Computed values

PBEsol predicts that orthorhombic ordered Sn0.75Ge0.25O2 (Immm) ((100) biaxial strain, ε = +1%) has a mean electron mass of 0.18 electron masses.

PW91 predicts that hexagonal Co6ZrGe6 (P6/mmm) ((0001) biaxial strain, ε = +3%) has a density of states within about 0.4 eV of the Fermi level of 0.782 states/eV per atom.

PBE gives hexagonal Co3LuB2 (P6/mmm) a volume of 11 Å³ per atom. When it is measured, the volume is 10.77 Å³/atom (diffraction).

CHGNet 0.3.0 (machine-learned potential) gives ω-Zr an elastic constant C44 of 3.70 GPa, a Poisson's ratio (Hill average) of 0.450, a longitudinal speed of sound in a polycrystal of 4.093 km/s, a transverse speed of sound in a polycrystal of 1.235 km/s and an elastic Debye temperature of 147.0 K. In the lab, it shows a Poisson's ratio of 0.311 (ultrasonic velocities), a longitudinal speed of sound of 4.996 km/s (polycrystal, ultrasonic interferometry at about 7-11 GPa), a transverse speed of sound of 2.616 km/s (polycrystal, ultrasonic interferometry at about 7-11 GPa) and a Debye temperature of 306.1 K (polycrystal, from elastic constants, from ultrasonic speeds at about 7-11 GPa).

PBE gives HfSnO4 (Cmmm) (+1.6% biaxial strain in the (100) plane, other dimensions held) a lowest optical phonon at the zone centre (negative if imaginary) of 114.5 cm⁻¹ and a mean electronic relative permittivity of 4.642.

CHGNet 0.3.0+D3(BJ) (machine-learned potential) gives trigonal ordered In0.5Al0.5P (P3m1) ((0001) biaxial strain, ε = +1%) a volume of 22 Å³ per atom.

r2SCAN predicts that MnTe (P63/mmc) (+1.2% biaxial strain in the (0001) plane) has a density of states within about 0.2 eV of the Fermi level of 0.881 states/eV per atom, a mean Fermi velocity of 3.288 10⁵ m/s, a spin polarisation near the Fermi level of -40.53 % and a largest spin moment on one atom of 3.200 μB. Experimentally, unstrained MnTe (NiAs type, P63/mmc) has an ordered moment of 5 μB (for Mn).

PBEsol gives ferroelectric TaLiO3 (R3c) ((11-20) biaxial strain, ε = +1.2%) a lattice constant a of 5.165 Å, a lattice constant c of 13.90 Å, a density of 7.386 g/cm³, a mean distance to the nearest neighbour of 1.936 Å, a shortest distance from O to its first shell of neighbours of 1.906 Å and a longest distance from O to its first shell of neighbours of 2.294 Å. In the lab, unstrained TaLiO3 (3m, R3c) shows a density of 7.45 g/cm³ (single crystal). In the lab, unstrained TaLiO3 (R3c) shows a = 5.159, c = 13.745 Å (powder XRD).